DFT results

crystal  space group  case  functional  remark  result  lab value
NiVHfSi$_{2}$  I$\bar{4}$m2  at the lattice parameters of HfTiNiSi$_{2}$  DFT (PBEsol)  -  average nearest-neighbor distance ⟨d$_{NN}$⟩ 2.479 Å; avg. NN distance at the V site (8 neighbors) 2.525 Å  -
HfSiO$_{4}$  F$\bar{4}$3m  +2% biaxial strain in (001), no Poisson relaxation  DFT (PBE)  without LO-TO splitting  highest optical phonon frequency at Γ 994 cm-1  unstrained HfSiO4 (I41/amd): highest zone-centre phonon = 1022 cm⁻¹ (powder, Raman spectroscopy)
InGaAl4N6  P3m1  +1.5% biaxial strain in the (0001) plane, other dimensions held  DFT (PBE)  -  direction-averaged hole mass m$_{h}$ (harmonic mean) 0.773 m_0  -
Ge$_{5}$Si  Imm2  biaxial ε$_{∥}$ = -0.75%, (001) plane  optB86b-vdW  -  cell volume per atom 23.0 Å^3/atom  -
Sb2S3  -  sheet  DFT (PBE)  -  electron affinity 4.75 eV  -
Na2Si2O5  P4/mmm  -  DFT (LDA)  -  cell volume per atom 9.4 Å^3/atom  Na2Si2O5 (P21/c): volume = 13.09 Å³/atom (diffraction)
WTe$_{3}$O$_{12}$  Pm  at the lattice parameters of WMo$_{3}$O$_{12}$  r2SCAN+rVV10  doubtful  electronic density of states near the Fermi level (within about 0.4 eV) 0.213 states/eV per atom  -
KCuH2O2  C2  at 2.5 GPa  PET-OMAD-S (machine-learned potential)  -  cell volume per atom 12.1 Å^3/atom  -